DFT results

hybrid DFT (HSE06) gives ReSTe (No. 216) ([110] axis strained uniaxially by -1.5%) a calculated direct gap E_g,dir of 1.007 eV. DFT (LDA) gives C24H15F6O8SbS8 (No. 2) a calculated direct gap E_g,dir of 0.182 eV. HSE03 gives Li5HCl4 (No. 139) ([110] axis strained uniaxially by -1%) a calculated direct gap E_g,dir of 5.598 eV. WC predicts that Sc2S2Se (Immm) (+4.5% shear strain between [001] and [100]) has a calculated direct gap E_g,dir of 1.579 eV. B3LYP gives SbVO4 (No. 36) (at the lattice parameters of SbNbO4) a calculated direct gap E_g,dir of 3.446 eV. rVV10 predicts that C10H10Br2N2 (No. 2) (at 1 GPa) has a calculated direct gap E_g,dir of 1.035 eV. rSCAN predicts that Hg3Mg5S7Se (No. 156) has a calculated direct gap E_g,dir of 0.946 eV. hybrid DFT (HSE06) gives Cu3AsS4 (I-42m) (at 1.5 GPa) a calculated direct gap E_g,dir of 1.000 eV. In the lab, Cu3AsS4 (I-42m) at ambient pressure shows a band gap of 1.2 eV. DFT (LDA) predicts that bismuth tungstate (Bi2WO6) (No. 41) has a calculated direct gap E_g,dir of 1.914 eV. DSH predicts that BaZrN2 (No. 129) has a calculated direct gap E_g,dir of 2.360 eV. Experimentally, it has a smallest direct gap of 1.99 eV (298 K, diffuse reflectance). r²SCAN+D3(BJ)-ATM predicts that ScIn3AlN5 (No. 160) has a calculated direct gap E_g,dir of 0.850 eV. HSE06+D3(BJ) gives C6H4FN3 (No. 43) a calculated direct gap E_g,dir of 4.446 eV. hybrid DFT (HSE06) gives Pb4Sn3S6Se (No. 8) a calculated direct gap E_g,dir of 0.233 eV. TASK gives BeHgZn2S3Se (No. 8) a calculated direct gap E_g,dir of 2.221 eV. hybrid DFT (HSE06) predicts that Pb4S3Te (No. 12) ([100] axis strained uniaxially by -0.75%) has a calculated direct gap E_g,dir of 0.970 eV, an E_strained − E_unstrained of 0.274 meV/atom and a uniaxial stress σ (positive in tension) of -0.382 GPa. hybrid DFT (HSE06) gives CdO (Fm-3m) (-1% biaxial strain in the (110) plane) a calculated direct gap E_g,dir of 2.261 eV, an E_strained − E_unstrained of 1.791 meV/atom and an average in-plane normal stress (+ tensile, − compressive) of -2.211 GPa. When CdO (Fm-3m) is measured, the smallest direct gap is 2.26 eV (polycrystal, optical, degenerate n-type, annealed at 900 C, Burstein-shifted, photocurrent spectroscopy). HSE06+D3 predicts that C6H11AuCl2S3 (No. 19) (+2% [001] uniaxial strain, lateral dimensions fixed) has a calculated direct gap E_g,dir of 4.727 eV and a directionally averaged hole effective mass (harmonic mean) of 4.927 m₀. hybrid DFT (HSE06) predicts that Cs2LiYI6 (No. 225) has a calculated direct gap E_g,dir of 4.061 eV. evGW0@r²SCAN predicts that xenon (Xe) (No. 229) has a calculated direct gap E_g,dir of 10.22 eV. In the lab, Xe (solid, Fm-3m) shows a band gap of 9.33 eV. DFT (r2SCAN) gives Mg2SnTe3 (P-3m1) (remark: doubtful: the gap is so narrow that the bands may be crossed or inverted) a calculated direct gap E_g,dir of 1.282 eV. hybrid DFT (HSE06) gives Li3SeH (Pm-3m) (-0.5% biaxial strain in the (111) plane) a calculated direct gap E_g,dir of 5.129 eV, an E_strained − E_unstrained of 0.234 meV/atom and an average in-plane normal stress (+ tensile, − compressive) of -0.481 GPa. M06-HF gives CuAlSiTe4 (No. 82) (under biaxial strain of -2% in the (001) plane) a calculated direct gap E_g,dir of 6.858 eV. GW (G0W0@r²SCAN) predicts that BaZnAsF (No. 129) has a calculated direct gap E_g,dir of 1.162 eV. PBE0 gives Cd3HgSe4 (No. 6) (under biaxial strain of -3.6% in the (100) plane, other dimensions fixed) a calculated direct gap E_g,dir of 1.853 eV.